formula & symmetry & case & method & remark & result & experiment \\
\hline
orthorhombic Cr₂Fe₆MoSi₃ & #71 & - & PBEsol & - & density ρ 7.838 g/cm³; avg. NN distance rNN 2.394 Å; lattice parameter a 3.999 Å; b 5.478 Å; cell length c 11.98 Å; average nearest-neighbor distance around Cr (CN = 8) 2.412 Å & - \\
cubic AuPd₂ & #225 & - & rev-vdW-DF2 & - & V/N 19.1 Å³ per atom & - \\
Hf2Mo2CN2 & Imm2 & - & PBEsol & - & electronic DOS in a window of about ±0.2 eV centered on the Fermi energy 0.475 states/eV per atom; GH 136.5 GPa; isotropic Young's modulus in the Voigt–Reuss–Hill (VRH) scheme 350.1 GPa; Poisson's ratio (Hill) 0.282; polycrystalline longitudinal sound velocity 6.221 km/s; transverse elastic wave velocity in the polycrystal 3.427 km/s & - \\
orthorhombic HgP₂ & #33 & - & r²SCAN+D4+SOC & - & harmonic mean of the directional hole effective masses 0.443 m₀ & - \\
orthorhombic CuSnSrZn₂ & #44 & - & N12 & - & formation enthalpy -0.21 eV/atom & - \\
orthorhombic CaHN & #62 & - & r2SCAN & - & static dielectric constant ε0 26.1 & - \\
tetragonal AgCsI₂ & #129 & - & PBEsol & - & V/N 40.5 Å³ per atom & - \\
LiInS2 & R-3m & - & r2SCAN & - & V/N 18.7 Å³ per atom & LiInS2 (Pna21): volume = 22.43 Å³/atom (diffraction) \\
monoclinic CsInS₂ & #15 & - & r²SCAN+SOC & - & V/N 35.3 Å³ per atom & - \\
monoclinic CdPb₃Te₄ & #12 & - & mBJ & - & me* 0.19 m₀ & - \\
tetragonal Al₂GaN₃ & #119 & -4.5% strain applied along the [001] axis & HSE06+BSE & - & refractive index n at 589 nm with electron-hole interaction 2.307 & Al2GaN3 (alloy, P63mc): refractive index = 2.211 (film, along c, prism coupling at 632.8 nm) \\
fluorite-type strontium chloride & #225 & - & vdW-DF2 & - & V/N 29.8 Å³ per atom & volume = 28.30 Å³/atom (diffraction) \\
TaMoN2 & Cmc21 & on the lattice of TaNbN2 & WC & - & electronic DOS in a window of about ±0.2 eV centered on the Fermi energy 0.462 states/eV per atom & - \\
monoclinic Cd₃SeTe₂ & #8 & - & PBEsol & - & formation enthalpy -0.43 eV/atom & - \\
tetragonal NNbZr & #129 & - & vdW-DF3-opt2 & - & formation enthalpy -0.95 eV/atom & - \\
trigonal HfPtSe₆Zr & #156 & - & sX-LDA & doubtful: the gap is so narrow that the bands may be crossed or inverted & computed VBM–CBM gap 0.09 eV & - \\